compound	space group	system	theory	remark	result	experiment
ordered W0.5Mo0.5Al5	P312, trigonal	neutral aluminum vacancy (site 5 of 5), 36-atom cell	PBE	-	DOS within ~0.4 eV of E_F 0.280 states/eV per atom	-
TiZrSr2O6	I4/m, tetragonal	(1 0 0)-oriented surface, 11.2 Å film	r2SCAN+D3(BJ)	-	electron affinity χ 2.94 eV	-
AlGaInP3	P3m1, trigonal	(11-20)-oriented surface, 4.0 Å film	MACE-MPA-0 (machine-learned potential)	-	specific surface energy 0.59 J/m2	-
cubic Heusler Mn3Ge	Fm-3m	(110) surface, 8.0 Å film	PBE	doubtful	WF 4.53 eV	-
demicheleite-(I) (BiSI)	Pnma	(010) surface, 8.3 Å film	PBEsol	-	electron affinity χ 4.12 eV	BiSI (Pnma): electron affinity = 4.3 eV (film, nanostructure, UPS ionisation energy minus optical gap)
wurtzite InAs	-	(10-10)-oriented surface, 7.5 Å film	PBEsol	-	specific surface energy 0.46 J/m2	InAs (F-43m): surface energy = 0.43 J/m² (single crystal, (110) face, indentation)
ZnCdMgTe3	P63mc, hexagonal	tellurium-site arsenic (next to 1 Cd and 3 Mg), 1 in 18	PET-OMAD-S+D3(BJ) (machine-learned potential)	-	energy of substitution 1.35 eV	-
Ba2ZrTiO6	Fm-3m	-	r2SCAN	-	calculated band-gap energy 2.78 eV	Ba2ZrTiO6 (alloy, Pm-3m): band gap = 3.3 eV (diffuse reflectance)
PbSi2Ge3	Imm2, orthorhombic	(0 1 0)-oriented surface, 12.2 Å film	PBE	-	WF 4.44 eV	-
Mn2B	I4/mcm, tetragonal	(1 0 1)-oriented surface, 6.4 Å film	PBE	doubtful	⟨d_NN⟩ 2.062 angstrom; film thickness measured between the outermost atomic centers 5.083 angstrom; smallest interatomic separation 1.945 angstrom	-
ordered SnS1.5Se0.5	Cm, monoclinic	ultrathin sheet, 1 layer	PBE+D3(BJ)	-	calculated band-gap energy 1.07 eV	-
Ga5PAs2Sb2	R3m, rhombohedral	(11-20)-oriented surface, 8.2 Å film	LDA	-	calculated band-gap energy 0.86 eV	-
Hf7ZrCN7	P1	O substituting for N (site 4 of 7), 1 in 14	r2SCAN	-	DOS within ~0.4 eV of E_F 0.223 states/eV per atom	-
GeSi2C2Sn	P3m1, trigonal	-	PBE	doubtful: it includes the strain energy of another functional's geometry	enthalpy of formation 0.41 eV atom⁻¹	-
Mo2Co	I4/mcm	(101) surface, 9.2 Å film	PBEsol	-	⟨d_NN⟩ 2.424 angstrom; film thickness measured between the outermost atomic centers 7.582 angstrom; smallest interatomic separation 2.346 angstrom	-
CoSO	P3m1, trigonal	neutral sulfur antisite on the cobalt site, 27-atom cell	rev-vdW-DF2	-	mean outward NN displacement Δr around the defect -0.101 angstrom; maximum atomic displacement in the host lattice 0.314 angstrom	-